Simulation summary

## Cu₂CdGeO₄ (P3̄m1), with the lattice vectors of Cu₂PbGeO₄
r2SCAN results
electronic DOS in a window of about ±0.2 eV centered on the Fermi energy: 0.496 states/eV per atom
spin polarization P close to the Fermi level: -59.80 %
highest spin moment of any atom: 0.227 μB

## BaSn₂PAs (P4mm)
WC results
calculated band gap: 0.00 eV

## NaInO₂ (R3̄m)
LDA results
volume: 15.0 Å³/atom

## ScTaCl₈ (P2), +6.75% shear, axes [010] and [100]
PBE+D3(BJ) results
effective mass of electrons: 2.74 m_0

## LaCuOS (P4/nmm), under biaxial strain of -1% in the (001) plane
PET-OMAD-S (machine-learned potential) results
volume: 16.1 Å³/atom
expt.: unstrained LaCuOS (P4/nmm): volume 17.00 Å³/atom (diffraction)

## Cd2Zn3SeTe4 (R3m), -2.4% uniaxial strain along [1-100], other dimensions held
LDA results
calculated min. direct gap: 0.412 eV

## WSTe (R3m)
GW (G₀W₀@PBE) results
calculated min. direct gap: 1.777 eV

## ordered Sn₀.₁₂₅Si₀.₃₇₅Ge₀.₅ (Pmm2), under biaxial strain of +2% in the (001) plane
PBE0@PBE results
remark: doubtful: the step to a band edge, which was taken from another method's bands, may not hold here
calculated min. direct gap: 1.331 eV